Simulation summary

| compound | symmetry | case | functional | V/N [Å³/atom] | measured |
|---|---|---|---|---|---|
| Zr$_2$Ag | #139 | - | SevenNet-0 (machine-learned potential) | 21.6 | volume 21.08 Å³/atom (diffraction) |
| SrCdCr$_4$O$_8$ | #71 | - | PBE+U | 13.6 | - |
| Ba$_2$TiSnO$_6$ | #123 | +2% (100) biaxial strain | rigid-ion Morse (force field) | 13.8 | - |
| hexagonal close-packed magnesium metal | - | uniaxial strain ε = +0.75% along [11-20] | DFT-PBEsol | 22.5 | unstrained Mg (P63/mmc): volume 23.79 Å³/atom (diffraction) |
| anhydrous sodium sulfate (V) | - | - | SevenNet-l3i5 (machine-learned potential) | 13.1 | volume 12.67 Å³/atom (diffraction) |
| Al4P2AsBi | Pmm2 | at 1.5 GPa | PET-OMat-S (machine-learned potential) | 23.6 | - |
| Hf$_4$Ti$_2$SiGeO$_{16}$ | #115 | - | PET-OMat-S (machine-learned potential) | 11.9 | - |
| TaZn2 | P63/mmc | +2% biaxial strain in the (0001) plane | DFT-PBE | 15.4 | - |
| InAlSb2 | R3m | -2% uniaxial strain along [0001] | DFT-PBE | 32.8 | - |
| carborundum | #51 | - | RPBE | 11.0 | SiC (R3m): volume 10.36 Å³/atom (diffraction) |
| lead zirconate titanate 50/50 | #25 | space group Pmm2 prior to optimization | SevenNet-l3i5 (machine-learned potential) | 14.5 | - |
| GeSnS$_3$Se | #156 | - | PBE+D3(BJ) | 21.5 | - |
| Pb$_6$S$_5$Se | #164 | - | MACE-MPA-0 (machine-learned potential) | 27.7 | - |
| TaNbB$_2$ | #166 | - | MACE-MPA-0 (machine-learned potential) | 12.2 | - |
| scheelite-type hafnium germanate | - | - | DFT-PBE | 10.6 | volume 10.34 Å³/atom (diffraction) |
| SnGe$_2$Si$_3$N$_8$ | #5 | +2% (001) biaxial strain | SevenNet-l3i5 (machine-learned potential) | 11.6 | - |
| Ta$_5$NbN$_6$ | #25 | - | DFT (r2SCAN) | 10.8 | - |
| GaBC | #187 | - | DFT (r2SCAN) | 10.8 | - |
| Mn2Al2PbSi | P4mm | spins ferromagnetic | DFT (LDA) | 15.4 | - |
| Li$_2$F | #164 | - | DFT (LDA) | 11.3 | - |
| SnSiGe$_2$ | #160 | uniaxial strain ε = +1.2% along [0001] | PET-MAD-S 1.6 (machine-learned potential) | 25.2 | - |
| WSe3 | P4/ncc | -2% biaxial strain in the (001) plane | GFN1-xTB (tight binding) | 26.3 | - |
| La2YAlO6 | R-3 | - | DFT-PBEsol | 12.9 | - |
| Sn3Ge3N8 | P-6 | -3% biaxial strain in the (0001) plane | SevenNet-l3i5 (machine-learned potential) | 14.2 | - |